First-principles data

We ran BLYP+D3(BJ) on monoclinic PNO₂F₆ (C2/m) (+1% biaxial strain in the (001) plane) and found that its volume is 11.3 Å³/atom.
When orthorhombic lithium bismuth antimonide Li₉BiSb₂ (Immm) is calculated with DFT-r2SCAN, the volume is 17.9 Å³/atom.
When rhombohedral sodium cadmium iodide NaCdI₃ (R3̄) (-1% biaxial strain in the (0001) plane) is calculated with vdW-DF2, the volume is 39.3 Å³/atom.
We ran r²SCAN+D3(BJ) on tetragonal ZrScTi₂V₂Ru₂ (P4̄m2) and found that its volume is 16.2 Å³/atom.
Measurements on unstrained MnCo2Si (Fm-3m) find a volume of 11.09 Å³/atom (diffraction). When Heusler MnCo₂Si (Fm3̄m) (-2% biaxial strain in the (111) plane) is calculated with PET-OMat-S (machine-learned potential), the volume is 10.8 Å³/atom.
We ran DFT-PBEsol on orthorhombic W₂Pt₂AgAu intermetallic (Imma) and found that its volume is 15.8 Å³/atom.
When delafossite YCuO₂ (R3̄m) (-2.4% biaxial strain in the (10-10) plane) is calculated with DFT-r2SCAN, the volume is 14.9 Å³/atom.
When monoclinic Ag₅Au₂ intermetallic (C2/m) (+2% biaxial strain in the (100) plane) is calculated with DFT-r2SCAN, the volume is 17.6 Å³/atom.
When monoclinic RhCu₄Al₅ intermetallic (C2/m) is calculated with PET-OMAD-S (machine-learned potential), the volume is 13.8 Å³/atom.
We ran DFT-HSE06 on double perovskite Cs₂NaScCl₆ (Fm3̄m) and found that its volume is 29.7 Å³/atom.
When Fe5BGe2 (I4/mcm) (+1% biaxial strain in the (100) plane) is calculated with DFT-PBEsol, the volume is 11.0 Å³/atom.
We ran PET-MAD-S 1.6 (machine-learned potential) on cubic yttrium lead carbide Y₃PbC (Pm3̄m) (-1.6% biaxial strain in the (110) plane) and found that its volume is 23.2 Å³/atom.
We ran r²SCAN+SOC on monoclinic SrHg₂Sn₂ intermetallic (P2₁/m) and found that its volume is 28.2 Å³/atom.
We ran EAM (force field) on tetragonal Pt₅Ni₄Au intermetallic (P4/mmm) and found that its volume is 13.3 Å³/atom.
We ran MACE-MPA-0 (machine-learned potential) on Sr2ZrHfO6 (Fm-3m) and found that its volume is 14.5 Å³/atom.
We ran DFT-PBEsol on rhombohedral lutetium hafnium nitride LuHfN₂ (R3̄m) and found that its volume is 12.0 Å³/atom.
Measurements on Ge (Fd-3m) find a volume of 22.63 Å³/atom (298 K, diffraction). We ran DFT-r2SCAN on rhombohedral Ge (R3̄m) and found that its volume is 19.3 Å³/atom.
In the lab, C6F4I2 (P21/c) shows a volume of 17.39 Å³/atom (180 K, diffraction). We ran PET-OMat-S+D3(BJ) (machine-learned potential) on monoclinic C₆F₄I₂ (P2₁/c) and found that its volume is 17.9 Å³/atom.
We ran MACE-MPA-0 (machine-learned potential) on orthorhombic beryllium silver tin telluride BeAg₂SnTe₄ (Ama2) and found that its volume is 31.3 Å³/atom.
When Zn3STe2 (C222) (P2 order) is calculated with Stillinger-Weber (force field) (remark: doubtful: it relaxed to a cell whose proportions differ from the given one's by over 8%), the volume is 23.9 Å³/atom.
We ran PET-OMat-S (machine-learned potential) on PdNi3Ge2 (P4mm) and found that its volume is 13.2 Å³/atom.
Experimentally, C3H20N4O10 (Fmm2) has a volume of 8.10 Å³/atom (diffraction). When C3H20N4O10 (Fmm2) is calculated with r²SCAN+D3(BJ), the volume is 7.8 Å³/atom.
When SiH3F2NOS (P-1) (at 0.5 GPa) is calculated with r²SCAN+rVV10+SOC, the volume is 12.5 Å³/atom.
When unstrained Zr3O (R-3c) is measured, the volume is 17.83 Å³/atom (diffraction). When rhombohedral zirconium oxide Zr₃O (R3̄c) (+2.25% uniaxial strain along [11-20]) is calculated with DFT-PBEsol, the volume is 17.6 Å³/atom.
When rhombohedral Au₂Ag₃ intermetallic (R3̄m) is calculated with DFT-PBEsol, the volume is 16.7 Å³/atom.
We ran optPBE-vdW on monoclinic Ge₃As₂Sb (C2/m) (-1.5% biaxial strain in the (001) plane) and found that its volume is 25.8 Å³/atom.
We ran DFT-PBEsol on RuH3 (Pm-3m) and found that its volume is 5.4 Å³/atom.
Experiment gives RbPaF6 (Cmme) at ambient pressure a volume of 17.73 Å³/atom (diffraction). When orthorhombic rubidium protactinium fluoride RbPaF₆ (Cmme) (at 5 GPa) is calculated with r²SCAN+D3(BJ), the volume is 15.5 Å³/atom.
When tetragonal Rb₂SnH₅F (I4mm) is calculated with SevenNet-0 (machine-learned potential), the volume is 18.1 Å³/atom.
As measured, unstrained CoPt (P4/mmm) has a volume of 13.34 Å³/atom (diffraction). We ran OFR2 on L10 CoPt (-1.5% biaxial strain in the (001) plane) and found that its volume is 12.8 Å³/atom.
We ran AM05 on YBO2Se (Cmc21) (+2.4% uniaxial strain along [010]) and found that its volume is 19.5 Å³/atom.
We ran HSE03 on orthorhombic MnFe₈Ni₃ intermetallic (Pmmm) (at 5 GPa) and found that its volume is 11.9 Å³/atom.